At the MEAM (force field) level, MnCo$_5$ in P-62m, No. 189 shows a shear modulus (VRH average) of 74.67 GPa, a VRH Young's modulus of 198.2 GPa, an elastic stiffness c11 of 298.1 GPa, an elastic stiffness c12 of 143.9 GPa, an elastic stiffness c13 of 130.3 GPa and an elastic stiffness c33 of 312.8 GPa.
According to r2SCAN+rVV10, WCo in P4/mmm, No. 123 has an ab-plane ρ × λ of 7.131 10⁻¹⁶ Ω m² and a c-axis resistivity–mean free path product of 9.390 10⁻¹⁶ Ω m².
At the PET-OMat-S (machine-learned potential) level, ZnPbAs2 in I-42d shows a ΔH$_f$ of -0.03 eV atom⁻¹.
According to PET-OMat-S (machine-learned potential), CaAu$_2$Ag$_2$ in I4/mmm, No. 139 has an elastic stiffness c11 of 68.11 GPa, an elastic stiffness c12 of 69.38 GPa, an elastic stiffness c13 of 65.11 GPa, an elastic stiffness c33 of 117.1 GPa and an elastic stiffness c44 of 20.06 GPa.
At the r2SCAN level, LiCu$_3$ in Pm-3m, No. 221 (+1.2% [110]/[001] shear strain) shows a minimum optical phonon frequency ω$_{min}$ at the Γ point (imaginary modes negative) of 172.4 1/cm.
At the HISS level, Zr3Ti3Ge2As in P-62m (+2% biaxial strain in the (0001) plane) (remark: doubtful) shows a total energy per atom referenced to zero strain of 11.34 meV per atom.
At the HSE06 level, Y$_3$CoAl$_3$Si$_2$ in P-62m, No. 189 shows a ΔH$_f$ of -0.74 eV atom⁻¹.
At the HISS level, ordered Ga$_{0.25}$Al$_{0.25}$In$_{0.5}$P$_{0.25}$As$_{0.75}$ in Pmm2, No. 25 shows a theoretical energy band gap of 1.76 eV.
According to r2SCAN, B2NP in P-4m2 (at 8 GPa) (remark: without LO-TO splitting) has a top zone-centre optical mode of 948 1/cm.
According to AM05, B2 PdAl in Pm-3m (+2.25% shear strain between [110] and [001]) has a minimum optical phonon frequency ω$_{min}$ at the Γ point (imaginary modes negative) of 229.7 1/cm.
According to PBEsol, VAu$_2$ in Cmcm, No. 63 has a V/N of 16.0 Å³/atom. In the lab, it shows a volume of 15.93 Å³/atom (diffraction).
According to LAK, LaTaO4 in I41/a (+3.6% biaxial strain in the (001) plane) has a theoretical min. direct gap of 5.375 eV.